DFT results

1. Ga2WB2 [Imm2], -0.8% biaxial strain in the (100) plane: DFT-PBE (remark: doubtful) DOS within ~0.2 eV of E_F 0.066 states/eV per atom
2. RuSi2 [Fm-3m]: DFT-PBEsol DOS within ~0.2 eV of E_F 0.734 states/eV per atom, ⟨v_F⟩ 5.721 10⁵ m/s
3. NbTaTiN3 [Imm2], +3.6% shear strain between [010] and [100]: DFT-PBEsol avg. NN distance r_NN 2.134 Å, shortest Ti–neighbor distance in the first coordination shell 2.086 Å, first-shell Ti bond distance (max.) 2.164 Å
4. CsLiTe2 [P63/mmc]: MACE-MPA-0 (machine-learned potential) min. optical phonon freq. at Γ (imag. as negative) -27.61 cm-1
5. Al2YSc4N7 [R3m], at 12 GPa: DFT-PBE ΔV/V_0 -5.246 %
6. TaInO3 [R32]: CHGNet 0.3.0 (machine-learned potential) (remark: without LO-TO splitting) top zone-centre optical mode 617 cm-1
7. Sn2PbBaO6 [P4/mmm]: DFT-PBE m_e* 0.21 m_0
8. AgAsO3 [R3m]: r2SCAN0 calculated band gap E_g 2.54 eV
9. Co2Cu3Al [Fd-3m]: DFT-PBE net spin moment 0.25 μB/atom
10. 10H-SiC [P3m1], +1.2% biaxial strain in the (0001) plane: DFT-PBEsol (remark: without LO-TO splitting) top zone-centre optical mode 930 cm-1; vs observed: unstrained SiC (3C (zinc blende), F-43m): highest zone-centre phonon 797.5 cm⁻¹ (292 K, FTIR reflectance)
11. ordered Hf0.25Zr0.25Ti0.5S2 [P422]: DFT-PBEsol enthalpy of formation -1.24 eV per atom
12. ThHg2 [P63/mmc], -3.6% biaxial strain in the (10-10) plane, other dimensions held: DFT-r2SCAN avg. NN distance r_NN 2.920 Å, shortest Hg–neighbor distance in the first coordination shell 2.807 Å, first-shell Hg bond distance (max.) 3.574 Å
13. ordered PdIn0.5Al1.5 [Fmm2], -1% biaxial strain in the (100) plane: DFT-PBEsol first-shell Pd bond distance (max.) 2.752 Å, strain component in the direction normal to (100) 1.248 %
14. CuZnO2 [P3m1]: SCAN DOS within ~0.2 eV of E_F 0.629 states/eV per atom, ⟨v_F⟩ 2.269 10⁵ m/s
15. Ta3WSTe7 [Pm]: DFT-r2SCAN (remark: doubtful: it includes the strain energy of another functional's geometry) enthalpy of formation -0.36 eV per atom
16. B2NAs [P3m1]: DFT-HSE06 calculated direct band gap 0.274 eV
17. cubic RbCdF3 [Pm-3m], +1.5% shear strain between [001] and [110]: TPSS m_e* 0.44 m_0
18. AlNi2 [P-3m1], +4.5% uniaxial strain along [11-20]: r2SCAN+rVV10 DOS within ~0.2 eV of E_F 0.497 states/eV per atom, elastic strain energy 5.273 meV per atom, uniaxial stress (tension positive) 5.668 GPa
19. ordered In0.5Ga0.25Al0.25Sb [P-4m2]: MACE-MPA-0 (machine-learned potential) G_H 20.60 GPa, Young's modulus E in the Hill approximation 53.68 GPa, elastic stiffness coefficient c11 78.97 GPa, elastic stiffness coefficient c12 19.39 GPa, elastic stiffness coefficient c13 37.21 GPa, elastic stiffness coefficient c33 62.74 GPa
20. AlAgAu2 [P-6m2], at 0.5 GPa: DFT-PBE DOS within ~0.4 eV of E_F 0.327 states/eV per atom
21. GaTlY2O6 [R3]: MACE-MPA-0 (machine-learned potential) elastic stiffness coefficient c44 44.99 GPa, ν_H 0.343, speed of sound (longitudinal, polycrystalline) 5.484 km/s, polycrystalline transverse sound velocity 2.680 km/s, Debye characteristic temperature from elastic data 375.8 K
22. LaMnZn2 [P4/mmm], -2% uniaxial strain along [100]: DFT-PBE net spin moment 0.80 μB/atom
23. Ga2S2Te [I41md]: DFT-PBEsol (remark: doubtful) m_h* (harmonic average over directions) 0.492 m_0
24. ordered SnS0.5Se0.5 [R-3m], on the lattice of Pb2SSe: DFT-PBEsol avg. NN distance r_NN 2.995 Å, mean bond length between the Sn site and its 6 nearest neighbours 3.001 Å